DFT results

We ran DFT (r2SCAN) on Sr₂CoWO₆ in Fm3̄m, #225 (lattice parameters set to Ba₂CoWO₆ values) and found that its net spin moment is 0.30 μB per atom.
When ZrVSi₂O₇ in C2, #5 (AFM, alternating (010) planes) is calculated with mBEEF, the net spin moment is 0.00 μB per atom.
We ran DFT (r2SCAN) on Ag₂FeCuAs₂O₈ in P4̄, #81 and found that its net spin moment is 0.36 μB per atom.
When SnReS₄ in C2/m, #12 is calculated with hybrid DFT (HSE06), the net spin moment is 0.49 μB per atom.
In experiments on Mn2CoGe (F-43m), the saturation moment per atom is 0.7475 μB (polycrystal, 5 K, SQUID). When Mn₂CoGe in F4̄3m, #216 is calculated with PBEsol+SOC (remark: doubtful: the result may owe much to the strain of another method's geometry), the net spin moment is 0.73 μB per atom.
We ran DFT (r2SCAN) on BaYMn2O6 in P4/mmm and found that its net spin moment is 0.70 μB per atom.
We ran DFT-PBEsol on BaYCo₂O₅ in P4/mmm, #123 (magnetic ordering: ferromagnetic) and found that its net spin moment is 0.18 μB per atom.
When Mn₈Ru₃Pd in P4/mmm, #123 is calculated with DFT (r2SCAN) (remark: doubtful: it relaxed to a cell whose proportions differ from the given one's by over 8%), the net spin moment is 2.28 μB per atom.
We ran vdW-DF-cx on Ni₂MnFe in Pmm2, #25 and found that its net spin moment is 1.26 μB per atom.
When CoHfF₆ in R3̄, #148 is calculated with WC, the net spin moment is 0.38 μB per atom.
When MnCo in Pm3̄m, #221 is calculated with r²SCAN+SOC, the net spin moment is 2.03 μB per atom.
We ran DFT (LDA) on CoFe₂Ni₅ in Cmmm, #65 and found that its net spin moment is 1.24 μB per atom.